At the r2SCAN+D3(BJ) level, AlCuO$_{6}$Ti$_{2}$ (R3) (+2.4% biaxial strain parallel to (0001)) shows a theoretical lowest direct bandgap of 1.090 eV. According to HSE06 hybrid DFT, cubic perovskite strontium titanium oxide (+1% biaxial strain parallel to (001)) has a theoretical lowest direct bandgap of 3.631 eV. In the lab, unstrained SrTiO3 (cubic perovskite, Pm-3m) shows a smallest direct gap of 3.75 eV (Γ-Γ). According to HSE06@PBE, Tl3ClBr2 (P-6m2) has a theoretical lowest direct bandgap of 2.383 eV. According to PBE0@PBE, ordered Ge$_{0.25}$Si$_{0.75}$O$_{2}$ (Immm) has a theoretical lowest direct bandgap of 6.660 eV. At the PBE0@PBE level, silicon(IV) oxide (SiO$_{2}$) (Ima2) (+1.5% biaxial strain parallel to (001)) shows a theoretical lowest direct bandgap of 8.386 eV. Experiment gives unstrained SiO2 (P42/mnm) an optical gap of 8.75 eV (single crystal, 290 K, optical absorption threshold). According to HSE06@PBE, ordered Sn$_{0.25}$Ge$_{0.25}$Si$_{0.5}$O$_{2}$ (P3) has a theoretical lowest direct bandgap of 5.413 eV. At the PBE+D3 level, SnO (Pmn21) (remark: doubtful: it relaxed to a cell whose proportions differ from the given one's by over 8%) shows a theoretical lowest direct bandgap of 2.016 eV. As measured, SnO (P4/nmm) has a smallest direct gap of 2.27 eV. According to HSE06 hybrid DFT, titanyl fluoride (TiOF$_{2}$) (P4/mmm) (P = 1.5 GPa) has a theoretical lowest direct bandgap of 3.829 eV. According to HSE06 hybrid DFT, ordered InP$_{0.75}$As$_{0.25}$ (Amm2) has a theoretical lowest direct bandgap of 0.869 eV. According to HSE06@PBE, α-gallia (R$\bar{3}$c) (+1% uniaxial strain parallel to [0001]) has a theoretical lowest direct bandgap of 4.529 eV. In experiments on unstrained Ga2O3 (α (corundum), R-3c), the smallest direct gap is 5.3 eV. According to PW91, cubic potassium metaaluminate has a theoretical lowest direct bandgap of 2.955 eV. According to PBE0, HfO$_{9}$Pb$_{3}$Sn$_{2}$ (Cmmm) has a theoretical lowest direct bandgap of 4.508 eV. At the HSE06@PBE level, BaHg2Si2Te7 (Pc) (remark: doubtful: the gap is so narrow that the bands may be crossed or inverted) shows a theoretical lowest direct bandgap of 0.112 eV. At the GW (G0W0 from PBE) level, cubic ZrO2 (Fm-3m) shows a theoretical lowest direct bandgap of 5.049 eV. Measurements on ZrO2 (monoclinic, P21/c) find a smallest direct gap of 5.3 eV (electron energy loss spectroscopy). According to PBE0@PBE, ordered Ge$_{0.5}$Si$_{0.5}$C (R3m) has a theoretical lowest direct bandgap of 4.315 eV. According to PBE0, wurtzite SiGe (P63mc) (+1.5% biaxial strain in the (0001) plane) has a theoretical lowest direct bandgap of 1.539 eV. At the WC level, ordered Cd$_{0.5}$Hg$_{0.5}$S (P3m1) (remark: doubtful: the gap is so narrow that the bands may be crossed or inverted) shows a theoretical lowest direct bandgap of 0.052 eV. According to r2SCAN meta-GGA, GeI$_{3}$Tl (R3m) has a theoretical lowest direct bandgap of 1.095 eV. According to DFT (PBE), zinc-blende ZnS (F$\bar{4}$3m) (uniaxial strain ∥ [111]: +1.5%, transverse dimensions constant) has a theoretical lowest direct bandgap of 2.120 eV. In experiments on unstrained ZnS (F-43m), the band gap is 3.7 eV (295 K, optical transmission). At the DFT (PBEsol) level, Pb6S3SeTe2 (P2/m) (+1.5% biaxial strain in the (001) plane) shows a theoretical lowest direct bandgap of 0.267 eV. According to DFT (PBE), Ba$_{2}$O$_{6}$SnZr (P4/mmm) has a theoretical lowest direct bandgap of 3.172 eV. Experimentally, BaZr0.5Sn0.5O3 (alloy, Pm-3m) has a band gap of 4.2 eV (UV-vis diffuse reflectance at room temperature). According to PBE0@PBE, hafnium(IV) silicate (HfSiO$_{4}$) (Cmmm) has a theoretical lowest direct bandgap of 4.506 eV. According to HSE06 hybrid DFT, AlCs$_{2}$I$_{6}$Li (P4/mmm) has a theoretical lowest direct bandgap of 1.259 eV. At the HSE06@PBE level, In3GaTeSe3 (P3m1) (+2% uniaxial strain along [0001], other dimensions held) shows a theoretical lowest direct bandgap of 1.033 eV. At the DFT (PBE) level, O$_{10}$Ta$_{3}$V (Pm) (keeping the Ta$_{3}$NbO$_{10}$ lattice) shows a theoretical lowest direct bandgap of 1.419 eV. According to HSE06@PBE, MgO$_{6}$Zn$_{5}$ (Cm) (-0.8% biaxial strain parallel to (001)) has a theoretical lowest direct bandgap of 2.819 eV. At the HSE06@PBE level, gamma-GaSe (R3m) (+2.4% biaxial strain in the (0001) plane) shows a theoretical lowest direct bandgap of 1.059 eV. In experiments on unstrained GaSe (R3m), the band gap is 2.0 eV. According to GW (G0W0 from PBE), tetragonal lead titanium oxide (P4mm) (+1.2% biaxial strain parallel to (100)) has a theoretical lowest direct bandgap of 4.319 eV. According to DFT (PBE), BInN$_{2}$ (P$\bar{4}$m2) (+1% uniaxial strain parallel to [110]) has a theoretical lowest direct bandgap of 0.656 eV. According to DFT (PBEsol), ordered AlP$_{0.5}$As$_{0.5}$ (R3m) (-1.2% biaxial strain parallel to (0001)) has a theoretical lowest direct bandgap of 2.070 eV. According to rSCAN, KMgSb (P4/nmm) ((001) in-plane biaxial strain of -4.5%, no out-of-plane cell relaxation) has a theoretical lowest direct bandgap of 1.876 eV. According to PBE0@PBE, palladium thiophosphate (Pd$_{3}$P$_{2}$S$_{8}$) (P$\bar{3}$m1) has a theoretical lowest direct bandgap of 3.457 eV.